compound & space group & system & functional & remark & result & measured \\
\hline
C24H12Cl4N4O2S8 & P-1, No. 2 & under 6 GPa pressure & LDA & - & electronic DOS in a window of about ±0.4 eV centered on the Fermi energy 0.066 states/eV per atom & - \\
Ti3TaC2Si2 & Pmm2, No. 25 & - & LDA & doubtful: the average over energy may be far from the value at the Fermi level itself, and can even change the other way & electronic DOS in a window of about ±0.2 eV centered on the Fermi energy 0.555 states/eV per atom & - \\
Cs3SbO4 & Imm2, No. 44 & - & r2SCAN & doubtful & hole conductivity effective mass (directional harmonic mean) 4.232 m_0 & - \\
intermetallic Ti3Mn2Pd & P4/mmm, No. 123 & - & WC & - & electronic DOS in a window of about ±0.2 eV centered on the Fermi energy 0.452 states/eV per atom & - \\
zirconium vanadium selenide (ZrVSe4) & P2/m, No. 10 & - & optPBE-vdW & - & electronic DOS in a window of about ±0.2 eV centered on the Fermi energy 0.549 states/eV per atom; spin polarization around the Fermi energy 78.50 %; maximum atom-resolved spin moment 1.228 μ_B & - \\
ordered PbSe0.5Te0.5 & Pmn21, No. 31 & - & rev-vdW-DF2 & - & average volume per atom 32.2 A^3/atom & - \\
ordered In0.5Al0.5Sb & P63mc, No. 186 & - & mBEEF & doubtful: it includes the strain energy of another functional's geometry & E_form 0.01 eV per atom & - \\
Ga2Al3NP4 & R3m & - & HSE06 & - & E_form -0.58 eV per atom & - \\
C10H14O4Pt & P-1, No. 2 & - & r2SCAN+rVV10 & - & average volume per atom 9.0 A^3/atom & volume 9.54 Å³/atom (200 K, diffraction) \\
Hg3STe2 & C2 & C2 order with 48% unlike pairs & PBEsol & - & E_form -0.10 eV per atom & - \\
ordered Cd0.75Zn0.25Te & R3m, No. 160 & - & OFR2 & doubtful: it includes the strain energy of another functional's geometry & E_form -0.46 eV per atom & - \\
lanthanum tantalum niobium oxide (La2TaNbO8) & P2, No. 3 & +2.25% shear deformation between [100] and [010] & HSE06 & - & computed minimum direct band gap 5.376 eV; hole conductivity effective mass (directional harmonic mean) 1.795 m_0; total energy per atom referenced to zero strain 1.254 meV atom⁻¹; shear component of the stress tensor 1.297 GPa & - \\
Ru4CoAu4 & I4/mmm & - & HISS & - & computed energy band gap 0.00 eV & - \\
intermetallic Cu4Al & P213, No. 198 & (001) in-plane biaxial strain of +1% & PBEsol & - & average volume per atom 12.2 A^3/atom & - \\
IrAsS & Pmn21, No. 31 & - & revTPSS & - & CBM effective mass 0.56 m_0 & - \\
Sb2Se2Te & R-3m & -1% uniaxial strain along [11-20] & DD-RSH-CAM+SOC & - & computed energy band gap 0.52 eV & - \\
COTe & R3m, No. 160 & under 2 GPa pressure & r2SCAN & - & hole conductivity effective mass (directional harmonic mean) 1.232 m_0 & - \\
nickel palladium silicide (NiPdSi) & P4/nmm, No. 129 & - & SevenNet-0 (machine-learned potential) & - & average volume per atom 13.0 A^3/atom & - \\
cesium mercury aluminum telluride (CsHg2AlTe4) & I222, No. 23 & - & PET-OMat-S (machine-learned potential) & - & bulk elastic modulus 9 GPa & - \\
rhenium cobalt silicide (ReCoSi) & P-62m, No. 189 & - & MACE-MPA-0 (machine-learned potential) & - & bulk elastic modulus 251 GPa & - \\
intermetallic Cr5Ni & Cmmm, No. 65 & - & PBEsol & doubtful & net magnetic moment μ 0.37 μ_B/atom & - \\
intermetallic Nb4V & I4/m, No. 87 & - & PET-OMat-S (machine-learned potential) & - & elastic constant C11 184.7 GPa; elastic constant C12 181.8 GPa; elastic constant C13 145.7 GPa; elastic constant C33 217.1 GPa; elastic constant C44 -15.16 GPa & - \\
intermetallic Pt2Pd2Fe5 & C2/m, No. 12 & - & r2SCAN & - & net magnetic moment μ 1.88 μ_B/atom & - \\
Hg2Pb3SSe4 & R3m & - & SCAN+rVV10 & doubtful: it includes the strain energy of another functional's geometry & E_form -0.26 eV per atom & - \\